Calculated properties

Al3V3N8 (space group R-3m) (-4.5% biaxial strain in the (0001) plane, other dimensions held) was studied in PET-MAD-S 1.6+D3(BJ) (machine-learned potential), where its E_strained − E_unstrained equals 70.30 meV/atom and its mean in-plane normal stress in the tension-positive convention equals -29.01 GPa.

Ca3 La3 Sn2 (space group Pmmm) ((001)-plane biaxial strain: -1.5%) was studied in PBEsol, where its V/N equals 30.0 Å³ per atom.

Sb2STe2 (space group R3m) (at 6 GPa) was studied in PBEsol+D3(BJ), where its V/N equals 24.7 Å³ per atom.

Within MACE-MPA-0 (machine-learned potential), an ultrathin sheet of B1 N1 (in-plane strain: +1.5%, biaxial) is found to have an E_strained − E_unstrained of 9.784 meV/atom and a mean in-plane stress (σxx + σyy)/2 (negative in compression) of 3.726 N/m.

orthorhombic MgGeN₂ (space group Pna2₁) (uniaxial strain ε = -1.5% along [001]) was studied in SevenNet-l3i5 (machine-learned potential), where its E_strained − E_unstrained equals 1.952 meV/atom and its σ (uniaxial, tension positive) equals -3.408 GPa.

Within PBE, AuSn2 (space group Pbca) (+1.5% biaxial strain in the (001) plane, other dimensions held) is found to have an average nearest-neighbor distance of 2.825 angstrom, a minimum first-shell distance around Au of 2.824 angstrom and a longest Au–neighbour distance in the first coordination sphere of 2.901 angstrom.

P1 W1 (space group F4̄3m) (under an applied pressure of 10 GPa) was studied in WC, where its density of states within about 0.2 eV of the Fermi energy equals 1.306 states/eV per atom.

alpha-Si3N4 (space group P31c) was studied in GFN1-xTB (tight binding), where its V/N equals 11.4 Å³ per atom. In the lab, it shows a volume of 10.49 Å³/atom (diffraction).